DFT-r2SCAN predicts that a (001)-oriented W2Tl2O7 surface in P-1 has an ionisation energy of 6.36 eV.

diffusion Monte Carlo on cohesion (with LDA's fixed nodes) gives NaSc3Sb2O8 in P-3m1 a diffusion Monte Carlo cohesive energy of 5.36 eV atom⁻¹.

r2SCAN+U predicts that Mn3SrO4 in P6_3mc has an energy gain of the lowest magnetic state found (collinear or noncollinear) over the trial's own order of 9.5 meV per magnetic atom, an energy lowering due to spin noncollinearity with the structure frozen of 9.7 meV per magnetic atom, an angle between the nearest non-collinear spins of 120 degrees, a stabilisation energy of non-collinear magnetic order with respect to the lowest-energy collinear order of 9.5 meV per magnetic atom, an energy gain of noncoplanar order over the lowest coplanar or collinear state of 0.0 meV per magnetic atom and an EFM − E_min (minimum over collinear and non-collinear orders) of 98 meV per magnetic atom.

r2SCAN+rVV10 predicts that GeW2S6 in C2 has a mean atomic volume of 20.2 A^3/atom.

DFT-r2SCAN predicts that AlBeBO4 in Pnma has a density of 3.58 g/cm^3 and an atomisation energy per atom of 6.40 eV atom⁻¹.

r2SCANh gives GaTlO3 in P6_3/mmc a mean atomic volume of 12.1 A^3/atom.

DFT-r2SCAN gives 1T-CoTe2 a shear modulus of 21 GPa and an E of 53 GPa.

DFT-r2SCAN gives Ge2MoN4 in P6_3/mmc a calculated minimum direct band gap of 1.77 eV.

r2SCAN+D4 gives Cd2SeI2 in P-3m1 a decomposition energy (negative if stable) of 45 meV/atom.

DFT-r2SCAN predicts that YVCo3 in Pmmn has a mean atomic volume of 15.3 A^3/atom.

DFT (LDA) predicts that Cr3SiP2 in Pnma (compare: mixture) has a V_LDA of 11.71 A^3/atom, an energy of formation ΔEf (DFT-LDA) of -0.520 eV atom⁻¹ and a highest LDA on-site magnetic moment of 0.00 μ_B.

r2SCAN+rVV10 gives NiGaSbS4 in Pm a maximum local magnetic moment of 1.41 μ_B, a saturation magnetic polarisation Js of 0.00 T and an energetic preference for ferromagnetism over the lowest-lying alternative ordering of -22 meV per magnetic atom.

r2SCAN+rVV10 gives Bi3Co in P-3 an enthalpy of formation of 0.13 eV atom⁻¹.

r2SCAN+U predicts that Mn2KF6 in Fm-3m has a maximum local magnetic moment of 3.88 μ_B, a saturation magnetic polarisation Js of 0.81 T, an abs((N_↑ − N_↓)/(N_↑ + N_↓)) at EF of 100 % and an energetic preference for ferromagnetism over the lowest-lying alternative ordering of 26 meV per magnetic atom.

DFT-HSE06 predicts that CH2ClF in P21 has a calculated energy band gap of 7.70 eV.

r2SCAN+rVV10 gives GaSiAsO5 in P1 a density of 4.08 g/cm^3, a decomposition energy (negative if stable) of 27 meV/atom and an atomisation energy per atom of 5.34 eV atom⁻¹.

DFT-r2SCAN gives ZnVC in P-3 a density of 6.03 g/cm^3, a decomposition energy (negative if stable) of 85 meV/atom, an atomisation energy per atom of 4.91 eV atom⁻¹ and a density of states at the Fermi level of 0.43 per eV per atom.

r2SCAN+U predicts that Cu2Zn3NiV4O16 in C2/m has a maximum local magnetic moment of 1.69 μ_B, a saturation magnetic polarisation Js of 0.00 T and an energetic preference for ferromagnetism over the lowest-lying alternative ordering of -6 meV per magnetic atom.

DFT-r2SCAN gives Mn2MgB4 in Immm a density of 4.73 g/cm^3, an atomisation energy per atom of 4.98 eV atom⁻¹ and a density of states at the Fermi level of 0.303 per eV per atom.

r2SCAN+rVV10 predicts that a (110)-oriented Pd3FeSc4Sb4 surface in P-43m has a specific surface energy of 1.49 J m-2.

the learned potential PET-OMATPES, at its own relaxed structure and not DFT's predicts that GaGd3O6 in Cmc2_1 has a MLIP-relaxed volume of 13.85 A^3/atom, a formation energy from a machine learning potential at its own optimized geometries of -3.354 eV atom⁻¹ and an energy relative to competing phases from a machine-learning potential at its own optimized geometries of -9 meV/atom. In experiments on it, the volume is 13.89 Å³/atom (diffraction).

r2SCAN+rVV10 predicts that ZrO7N2 in P-1 has a magnetic moment of 0.00 μ_B/atom.

DFT-r2SCAN gives PtNi4Co3 in Pmmm a density of 11.08 g/cm^3, a decomposition energy (negative if stable) of 33 meV/atom, an atomisation energy per atom of 4.84 eV atom⁻¹ and a density of states at the Fermi level of 0.78 per eV per atom.

DFT-r2SCAN predicts that GeS2 in I-42d has a magnetic moment of 0.00 μ_B/atom.

r2SCAN+rVV10 predicts that a (110)-oriented SnPb3AuKRbCs surface in P2_1/m has an ionisation energy of 2.53 eV.

r2SCAN+rVV10 gives V2TaZrSe6 in Pmc2_1 an enthalpy of formation of -1.15 eV atom⁻¹.

r2SCAN+U predicts that Mn3Zn5O8 in Pm has a mean atomic volume of 12.4 A^3/atom.

diffusion Monte Carlo on cohesion (with LDA's fixed nodes, against r2SCAN) predicts that Be3N2 in Ia-3 has a DMC correction to the cohesive energy of -0.27 eV atom⁻¹.

DFT-r2SCAN predicts that a (40-1)-oriented NbAs2 surface in C2/m has an E_vac − EF of 4.99 eV.

DFT-r2SCAN gives MoW2O7 in P2_1 a mean atomic volume of 11.5 A^3/atom.

r2SCAN+U predicts that MnCdO3 in Pnma (remark: the magnetic order is undecided) has a magnetic moment of 0.60 μ_B/atom.

DFT-r2SCAN gives Ti3Hf2C4 in C2/m a density of 8.26 g/cm^3, a decomposition energy (negative if stable) of 51 meV/atom, an atomisation energy per atom of 7.30 eV atom⁻¹ and a density of states at the Fermi level of 0.25 per eV per atom.